Q: What does vdW-DF-C09 give for Hf2S6Zr [C2/m, monoclinic]?
A: The direction-averaged hole mass mh (harmonic mean) is 0.578 mₑ.

Q: What does PBE give for AlGa5P5Sb [Cm, monoclinic] (remark: doubtful: the gap is so narrow that the bands may be inverted)?
A: The direction-averaged hole mass mh (harmonic mean) is 0.178 mₑ.

Task: estimate the r2SCAN result for Li4Se3S [P3m1].
Answer: direction-averaged hole mass mh (harmonic mean) 0.774 mₑ and ΔE_mix vs. P63/mmc LiS and P63/mmc LiSe 9.232 meV atom⁻¹

Task: estimate the r2SCAN result for ordered Sb2S1.5Te1.5 [P21/m, monoclinic].
Answer: direction-averaged hole mass mh (harmonic mean) 0.541 mₑ

Q: What does PBEsol give for CsRbNaScF6 [F-43m] (remark: doubtful)?
A: The direction-averaged hole mass mh (harmonic mean) is 8.570 mₑ.

Q: What does PBE give for HgMg5SSe4Te [Cm, monoclinic]?
A: The direction-averaged hole mass mh (harmonic mean) is 0.434 mₑ.

Task: estimate the PBEsol result for Cd2S4TeZn3 [Imm2, orthorhombic].
Answer: direction-averaged hole mass mh (harmonic mean) 0.489 mₑ and ΔE_mix vs. I-4m2 Zn5S4Te and I-4m2 Cd5S4Te 12.96 meV atom⁻¹

Task: estimate the PBE+D3(BJ) result for Bi2InSbSe6 [Cm, monoclinic].
Answer: direction-averaged hole mass mh (harmonic mean) 0.470 mₑ

Q: What does r2SCAN+rVV10+SOC give for Se11Te [C2, monoclinic]?
A: The direction-averaged hole mass mh (harmonic mean) is 0.408 mₑ.

As measured, MoS2 (2H, P63/mmc) has a hole mass of 0.8 m_e (in the basal plane, 20 K, ARPES).
Q: What does r2SCAN give for 3R-MoS2 [R3m]?
A: The direction-averaged hole mass mh (harmonic mean) is 0.653 mₑ.

Q: What does r2SCAN+D3(BJ) give for an ultrathin sheet of ordered GaTe0.5Se0.5 [P63mc, hexagonal] (1L nanosheet)?
A: The direction-averaged hole mass mh (harmonic mean) is 0.202 mₑ.

Q: What does r2SCAN give for GeHf4O16Si2Sn [P-4m2, tetragonal] (remark: doubtful)?
A: The direction-averaged hole mass mh (harmonic mean) is 3.040 mₑ.

Q: What does LDA give for ScInN2 [Pmmn]?
A: The direction-averaged hole mass mh (harmonic mean) is 0.556 mₑ, the arithmetic mean of the Voigt and Reuss shear moduli is 120.8 GPa, the Young's modulus (Voigt–Reuss–Hill average) is 303.6 GPa, the VRH Poisson's ratio is 0.257, the polycrystalline longitudinal sound velocity is 7.414 km/s and the transverse elastic wave velocity in the polycrystal is 4.239 km/s.

Task: estimate the PBE+D3(BJ) result for an ultrathin sheet of ordered In0.5Ga0.5S [R3m, rhombohedral] (1L nanosheet).
Answer: direction-averaged hole mass mh (harmonic mean) 3.889 mₑ

Task: estimate the PBEsol result for ordered Sc0.6Al0.4N [C2/m, monoclinic].
Answer: direction-averaged hole mass mh (harmonic mean) 0.417 mₑ, arithmetic mean of the Voigt and Reuss shear moduli 161.6 GPa and Young's modulus (Voigt–Reuss–Hill average) 389.9 GPa

Task: estimate the revTPSS result for willemite-II N4Si3 (remark: doubtful).
Answer: direction-averaged hole mass mh (harmonic mean) 1.313 mₑ

Q: What does MS2 give for an ultrathin sheet of ordered CdI1.5Cl0.5 [R-3m, rhombohedral] (2 layers thick) (remark: doubtful)?
A: The direction-averaged hole mass mh (harmonic mean) is 0.622 mₑ.

Task: estimate the rev-vdW-DF2 result for an ultrathin sheet of O3PdSe [P21/m, monoclinic] (1L nanosheet).
Answer: direction-averaged hole mass mh (harmonic mean) 2.025 mₑ

Q: What does PBE+D3(BJ) give for an ultrathin sheet of BiClTe [P63mc, hexagonal] (2 layers thick)?
A: The direction-averaged hole mass mh (harmonic mean) is 1.587 mₑ.

Task: estimate the PBE+SOC result for an ultrathin sheet of 2H-Te2W (4 layers thick).
Answer: direction-averaged hole mass mh (harmonic mean) 0.308 mₑ

Q: What does PBEsol give for Ge2N8Si3Sn [Pm, monoclinic] (remark: doubtful)?
A: The direction-averaged hole mass mh (harmonic mean) is 8.001 mₑ.

Q: What does LDA give for AlGa2Li3O6 [C2/m, monoclinic] (remark: doubtful)?
A: The direction-averaged hole mass mh (harmonic mean) is 1.148 mₑ.

Q: What does PBEsol give for Mg4O8SiSn [F-43m, cubic] (remark: doubtful)?
A: The direction-averaged hole mass mh (harmonic mean) is 3.402 mₑ.

Q: What does PBEsol give for AlGaIn2O6 [R3, rhombohedral]?
A: The direction-averaged hole mass mh (harmonic mean) is 1.659 mₑ, the arithmetic mean of the Voigt and Reuss shear moduli is 86.79 GPa, the Young's modulus (Voigt–Reuss–Hill average) is 224.1 GPa, the elastic constant C11 is 348.3 GPa, the elastic constant C12 is 157.6 GPa and the elastic constant C13 is 99.16 GPa.

Q: What does PBEsol give for Al6As5Sb [P31m, trigonal]?
A: The direction-averaged hole mass mh (harmonic mean) is 0.263 mₑ, the arithmetic mean of the Voigt and Reuss shear moduli is 35.93 GPa, the Young's modulus (Voigt–Reuss–Hill average) is 91.77 GPa, the ω_max(Γ) of the simulation cell is 356.3 cm-1 and the ΔE_mix vs. P63mc AlSb and P63mc AlAs is 11.08 meV atom⁻¹.

Task: estimate the PBE result for Li3NbS3Te [R3m, rhombohedral].
Answer: direction-averaged hole mass mh (harmonic mean) 1.865 mₑ, arithmetic mean of the Voigt and Reuss shear moduli 6.11 GPa, Young's modulus (Voigt–Reuss–Hill average) 15.27 GPa, ω_max(Γ) of the simulation cell 463.7 cm-1, ΔE_mix vs. P-43m Li3NbS4 and P-43m Li3NbTe4 -9.335 meV atom⁻¹ and VRH Poisson's ratio 0.250

Q: What does r2SCAN+D3(BJ) give for a sheet of WMoS3Se [Cm] (2 layers)?
A: The direction-averaged hole mass mh (harmonic mean) is 1.142 mₑ.

Task: estimate the revTPSS result for AuBr [P42/ncm] (remark: doubtful).
Answer: direction-averaged hole mass mh (harmonic mean) 0.687 mₑ

Q: What does GLLB-SC give for BiSb3Sn2Te8 [Pm, monoclinic]?
A: The direction-averaged hole mass mh (harmonic mean) is 0.071 mₑ.

Q: What does PBEsol give for Cd2HgZnS2Se2 [Aem2]?
A: The direction-averaged hole mass mh (harmonic mean) is 0.127 mₑ and the ΔE_mix vs. Pmm2 Cd3ZnS2Se2 and Pmm2 Hg3ZnS2Se2 is 1.253 meV atom⁻¹.

Q: What does r2SCAN+D3(BJ) give for a sheet of Sn2S3Se [Cm] (2 layers)?
A: The direction-averaged hole mass mh (harmonic mean) is 0.480 mₑ.

Task: estimate the PBE result for Bi3Lu2O9Y [P31m, trigonal].
Answer: direction-averaged hole mass mh (harmonic mean) 0.556 mₑ